First-principles data

Crystal  Space group  Method  Remark  Result  measured
Pr5GeSi2  I4/mcm  r2SCAN  -  field gradient Vzz (Ge) 0.94 ×10²¹ V/m²; field gradient's asymmetry (Ge) 0.00; quadrupole coupling size (Ge) 4.47 MHz; highest NQR line (Ge) 0.745 MHz; field gradient Vzz (Si) 2.76 ×10²¹ V/m²; field gradient's asymmetry (Si) 0.44  -
Ca2In2O5  Pnma  r2SCAN  -  electron mass (along a) 0.36 m_e; electron mass (along b) 0.39 m_e; electron mass (along c) 0.41 m_e  -
Ca4La2Bi3O2  I4/mmm  r2SCAN+rVV10  -  permittivity at 633 nm (ε1) 12; permittivity at 633 nm (ε2) 3.1  -
ErSF  P4/nmm  HSE06  4f levels left out  calculated least direct gap 2.24 eV  -
orthorhombic perovskite NaZnF3  -  r2SCAN  -  gap slope with pressure 34.7 meV/GPa; calculated gap slope with log volume -2.73 eV; calculated least direct gap slope with log volume -2.73 eV; hydrostatic bulk modulus 78.6 GPa  bulk modulus 64.98 GPa (powder, synchrotron X-ray diffraction in a diamond anvil cell)
V3(PO4)2  P2_1/c  r2SCAN+U  -  largest spin moment within a sphere 2.30 μB; best other order less best altermagnet -7.9 meV per magnetic atom  -
La5YN4  C2/m  r2SCAN  -  nearest neighbours (La–N) 2.43 Å; nearest neighbours (Y–N) 2.48 Å  -
Ca2Au3Al4Si2  Cmmm  r2SCAN  -  interband ε2 (0.5 eV) 45; interband ε2 (0.75 eV) 28; interband ε2 (1 eV) 23; interband ε2 (1.25 eV) 19; interband ε2 (1.5 eV) 13; interband ε2 (2 eV) 10  -